Calculated properties

Mn4PdPtNi4 (P4/m) by r2SCAN+rVV10 → mean density of states in a window of roughly ±0.2 eV centred on E_F 0.533 states/eV per atom, degree of spin polarisation around E_F -37.51 %, largest atomic spin magnetic moment 3.797 Bohr magnetons, orbital magnetic moment of the most magnetic element 0.009 Bohr magnetons
MoSi2-type Au2Al (I4/mmm) by DFT-PBEsol → mean density of states in a window of roughly ±0.2 eV centred on E_F 0.238 states/eV per atom, average Fermi velocity 11.52 10⁵ m/s, G_VRH 31.55 GPa, modulus of elasticity (Hill average) 88.61 GPa, Poisson's ratio (Voigt–Reuss–Hill average) 0.405
C12H6N2O2S (P2_1/c), at 6 GPa by HSE06+D3 → mean atomic volume 8.8 Å³/atom; vs measured: C12H6N2O2S (P21/c) at ambient pressure: volume = 10.99 Å³/atom (120 K, diffraction)
CrCoF6 (R-3) by r2SCAN+rVV10 → largest atomic spin magnetic moment 3.055 Bohr magnetons
CeSb5 (C2/m) by PBEsol+D4 (remark: doubtful: it includes the strain energy of another functional's geometry) → formation energy per atom -0.31 eV atom⁻¹
ordered Sr2Ir2GaSi0.5Ge0.5 (I4mm) by PET-OMat-S (machine-learned potential) → min. optical phonon freq. at Γ (imag. as negative) 67.50 cm⁻¹
CmO2 (Fm-3m) by rMS-RPBEl → mean atomic volume 13.2 Å³/atom
MnAl6Ge2 (P-62m) by DFT-r2SCAN → C33 137.2 GPa, C44 55.34 GPa, Poisson's ratio (Voigt–Reuss–Hill average) 0.269, polycrystalline longitudinal sound velocity 6.221 km/s, polycrystalline transverse sound velocity 3.496 km/s, Debye temperature from elastic constants 461.9 K
SrCaZnP2 (Cmc2_1) by PBEsol+D3(BJ) (remark: doubtful: it includes the strain energy of another functional's geometry) → formation energy per atom -1.02 eV atom⁻¹
ScTi2B6 (P6/mmm) by r2SCAN+rVV10 → mean atomic volume 9.0 Å³/atom
BaIn6Al2 (P4/mmm) by optPBE-vdW (remark: doubtful) → mean density of states in a window of roughly ±0.2 eV centred on E_F 0.500 states/eV per atom
Hf5Bi4 (I4/m), +0.8% biaxial strain in the (001) plane by DFT-r2SCAN → mean density of states in a window of roughly ±0.2 eV centred on E_F 0.891 states/eV per atom, strain energy 0.761 meV per atom, mean in-plane stress σ_∥ (positive = tensile) 0.746 GPa
Ti4RuAu (P4/mmm) by DFT-r2SCAN → theoretical density 8.405 g cm⁻³, average nearest-neighbor distance ⟨d_NN⟩ 2.736 Å, cell parameter a 3.039 Å, c-axis length 10.47 Å, d_avg (Ti site to first-shell neighbours) 2.876 Å
Re4Fe2CoNi3 (P4mm) by DFT (LDA) (remark: doubtful: it includes the strain energy of another functional's geometry) → formation energy per atom 0.19 eV atom⁻¹
ordered ScSi1.25Ge0.75 (Cm) by DFT-PBEsol → min. optical phonon freq. at Γ (imag. as negative) 107.1 cm⁻¹
Ga2SiSe (Aem2) by HSEsol (remark: doubtful: it includes the strain energy of another functional's geometry) → energy difference ΔE with respect to the I-42d ordered configuration 26.22 meV per atom
MgLa2SiSe6 (R-3) by DFT-r2SCAN (remark: doubtful: two programs disagree under PBEsol) → C12 49.86 GPa
36H-SiC, +1% biaxial strain in the (0001) plane by DFT-PBEsol → computed energy band gap 1.69 eV; vs measured: unstrained SiC (6H, P63mc): band gap = 3.02 eV (indirect)
AuGaSe2 (P4_2/m) by HSE06+BSE → optical transition energy (median) 5.411 eV
PbGeSi (P-3m1), -1.2% biaxial strain in the (0001) plane by DFT-HSE06 → mean density of states in a window of roughly ±0.2 eV centred on E_F 0.298 states/eV per atom, mean in-plane stress σ_∥ (positive = tensile) -0.815 GPa
La2Zn5Ga3 (P-4m2) by DFT-PBEsol → formation energy per atom -0.46 eV atom⁻¹
H6VO3F3 (R3m), at 1.5 GPa by DFT-PBEsol → cell parameter a 7.116 Å, c-axis length 7.705 Å, theoretical density 2.388 g cm⁻³, average nearest-neighbor distance ⟨d_NN⟩ 1.199 Å, shortest bond length from H to its first coordination sphere 1.010 Å, longest H–X distance (X = first-shell neighbor) 1.010 Å
Rb2MgH4 (I4/mmm) by DFT (LDA) → computed energy band gap 3.06 eV
BeTe (P-3m1) by HSE06+D3 → computed energy band gap 2.56 eV; vs measured: BeTe (F-43m): band gap = 2.8 eV